Simulation summary

1. NaCl-type AlN with B substituting 20.8% of the cations, stress-free, Al₃₈B₁₀N₄₈ SQS supercell, one configuration: LDA (remark: not checked against measurements) a-axis length 4.022 Å
2. (001)-stacked superlattice of MgO and BeO, both in the sodium chloride structure, 4 and 2 cation planes in turn, stress-free, space group Pmn21, pseudocubic axes a ≤ b: LDA (remark: not checked against measurements; the rock-salt cell is probably only metastable) unit-cell dimension a 4.213 Å, b 4.213 Å, cell parameter along the c axis 3.755 Å, unit-cell volume per formula unit (V/Z) 16.65 Å^3, largest departure of a unit-cell angle from 90° 2.1 °
3. NaCl-type ZnO with Mg substituting 58.3% of the cations, stress-free, Mg₂₈Zn₂₀O₄₈ SQS supercell, one configuration: PBEsol (remark: not checked against measurements) a-axis length 4.236 Å
4. (N, H) co-doped rutile TiO₂ (1 O-site N and 1 interstitial H in 8 f.u.), most stable ordering identified (Cm), optimized at zero stress, undistorted rutile axes labeled so that a ≤ b: PBEsol (remark: not checked against measurements; its symmetry isn't settled) unit-cell dimension a 4.558 Å, b 4.667 Å, cell parameter along the c axis 2.948 Å, unit-cell volume per formula unit (V/Z) 31.36 Å^3, largest departure of a unit-cell angle from 90° 0.2 °
5. tetragonal CsCu₄Se₃ in P4/mmm, No. 123: r2SCAN unit cell dimension a 4.073 Å, unit-cell edge length c 10.180 Å [lab value: a = 4.09, c = 10.07 Å]
6. zinc blende AlN with In on 33.3% of the cation sites, stress-free, one quasi-random Al32In16N48 cell: LDA (remark: not checked against measurements) a-axis length 4.534 Å
7. polar orthorhombic (Pca21) Hf₀.₅Zr₀.₅O₂ with Ti on 6.25% of the cation sites, (001) film, εxx = εyy = -2%, single SQS cell (Hf₁₅Zr₁₅Ti₂O₆₄): r2SCAN (remark: not checked against measurements) a-axis length 5.160 Å, lattice parameter b 4.930 Å, unit-cell edge c 5.125 Å
8. AlN in the sodium chloride structure with Be occupying 4.17% of the cation positions and O occupying 4.17% of the anion positions, stress-free, Al₄₆Be₂N₄₆O₂ SQS supercell, one configuration: r²SCAN+rVV10 (remark: not checked against measurements) a-axis length 4.027 Å
9. polar orthorhombic (Pca21) Hf0.5Zr0.5O2 with Ba on 3.12% of the cation sites and compensating vacancies on 1.56% of the O sites, (001) film at -1% biaxial strain, one quasi-random Zr16Hf15BaO63 cell: LDA (remark: not checked against measurements) a-axis length 5.165 Å, lattice parameter b 4.949 Å, unit-cell edge c 5.076 Å
10. polar o-phase (Pca21) ZrO₂ containing uncompensated O vacancies at a site concentration of 1.56%, (001)-oriented layer strained +2% along both in-plane axes, Zr₃₂O₆₃ cell: PBEsol (remark: not checked against measurements) a-axis length 5.360 Å, lattice parameter b 5.152 Å, unit-cell edge c 4.999 Å
11. trigonal LaAl₂Ge₂ in P3̄m1, No. 164: r2SCAN unit cell dimension a 4.289 Å, unit-cell edge length c 7.066 Å [lab value: a = 4.297, c = 7.013 Å (diffraction)]
12. L21 LuCu₂In: PBEsol unit cell dimension a 6.4478 Å [lab value: a = 6.509 Å (diffraction)]
13. La7Pd3 in P63mc: r2SCAN unit cell dimension a 10.362 Å, unit-cell edge length c 6.631 Å
14. anatase-phase TiO₂ with 1 Mg substituted for Ti and 1 O atom removed in a cell of 12 formula units, most favorable arrangement found, P1 symmetry, no external stress, a ≤ b in the ideal anatase frame: PBEsol (remark: not checked against measurements) unit-cell dimension a 3.737 Å, b 3.822 Å, cell parameter along the c axis 9.755 Å, unit-cell volume per formula unit (V/Z) 34.82 Å^3, largest departure of a unit-cell angle from 90° 0.5 °
15. rock salt GaN with Mg on 4.17% of the cation sites and Si on 4.17% of the cation sites, stress-free, one quasi-random Ga44Mg2Si2N48 cell: LDA (remark: not checked against measurements) a-axis length 4.175 Å
16. zinc blende Al0.83Sc0.17N with In on 4.17% of the cation sites, stress-free, one quasi-random Al38Sc8In2N48 cell: PBEsol (remark: not checked against measurements) a-axis length 4.479 Å